DFT results

Compound, Space group, System, Functional, Remark, Result, lab value
Mn3Ge, Pm-3m, -1.5% uniaxial strain along [001], PBEsol, -, orbital moment of the most magnetic element 0.015 μ_B; strain energy per atom 0.449 meV atom⁻¹; uniaxial stress (tension positive) -0.825 GPa, -
MnCu4Hg5, P4/mmm, -1.2% biaxial strain in the (001) plane, vdW-DF2, -, mean density of states in a window of roughly ±0.2 eV centred on E_F 0.378 states/eV per atom; spin polarization P close to the Fermi level -26.40 %; maximum local spin moment 3.829 μ_B, -
CaAg6Ge2, P4/mmm, -2% biaxial strain in the (001) plane, PBEsol, -, volume 18.2 A^3/atom, -
tetragonal thallium indium ditelluride, -, -3% biaxial strain in the (100) plane, PET-OMat-S (machine-learned potential), -, volume 33.7 A^3/atom, unstrained TlInTe2 (I4/mcm): volume = 32.28 Å³/atom (diffraction)
Pb₂SeS, P4/mmm, -1.5% biaxial strain in the (001) plane, LDA, -, volume 25.5 A^3/atom, -
Pd3In2, P-3m1, -, MS0, -, volume 18.5 A^3/atom, -
NbW₂MoS₈, Pmm2, +3.6% shear strain between [001] and [100], r²SCAN+D3(BJ), -, mean density of states in a window of roughly ±0.4 eV centred on E_F 0.266 states/eV per atom; strain energy per atom 6.299 meV atom⁻¹; shear stress component 3.096 GPa, -
AuCuBi₂O₂Se₂, P4̄m2, -, r2SCAN, -, ΔH_f -0.65 eV per atom, -
Ga₂In₅As₂Sb₅, R3m, at 0.5 GPa, PBEsol, -, volume 30.7 A^3/atom, -
TiCuB, Cmcm, -, LAK, doubtful: it includes the strain energy of another functional's geometry, ΔH_f -0.58 eV per atom, -
URh2Ge2, I4/mmm, -, PBEsol, -, cell length a 4.035 Å; lattice constant c 10.35 Å; crystal density 11.61 g cm⁻³; average nearest-neighbor distance 2.569 Å; distance from rhodium to the closest atom in its first coordination shell 2.439 Å; d_max from Rh to its first coordination shell 2.439 Å, "a = 4.155, c = 9.771 Å (ThCr2Si2 type, polycrystal)"
C₁₂H₉NOS₂, P2₁/c, -, rVV10, doubtful: the cell isn't fully relaxed, volume 10.7 A^3/atom, "volume = 11.04 Å³/atom (100 K, diffraction)"
Zr₂TiPt₄Si₄, Immm, -1.2% uniaxial strain along [010], PBEsol, -, volume 15.7 A^3/atom, -
Hf₃ZrNi₄Ga₂Sb₂, C2, +2.4% uniaxial strain along [001], HSE06, -, volume 17.8 A^3/atom, -
Y2W, I4/mmm, at 2 GPa, HSE03, -, calculated band gap 0.00 eV, -
Ga₅N₃P₂, R3m, +1.5% biaxial strain in the (0001) plane, PBEsol, -, calculated band gap 0.00 eV, -
Mn₃NP, Cmcm, spins alternating (100) planes, HSE12, -, calculated band gap 0.00 eV, -
Ti₄C₅, I4/m, -, PET-OMAD-S (machine-learned potential), -, ΔH_f -0.06 eV per atom, -
ScSb3Se4Te2, Cm, -1% uniaxial strain along [010], rev-vdW-DF2, -, volume 28.5 A^3/atom, -
carbon dioxide, Pbcn, at 3 GPa, evGW0@r²SCAN, -, calculated minimum vertical band gap 10.97 eV, -
InBiSe₂, R3m, R3m order with 55% unlike pairs, HISS+SOC, -, calculated band gap 0.17 eV, -
B20 chromium monosilicide, -, +1.5% biaxial strain in the (110) plane, PBEsol, -, strain energy per atom 7.156 meV atom⁻¹; mean in-plane stress σ_∥ (positive = tensile) 6.330 GPa, -
SrLuF₅, C2/c, -, r2SCAN, -, calculated minimum vertical band gap 7.543 eV, -
Al₄SbAs₃, Amm2, -, PBEsol, -, lowest Γ-point phonon frequency excluding acoustic modes (imaginary reported as negative) 52.72 cm^-1, -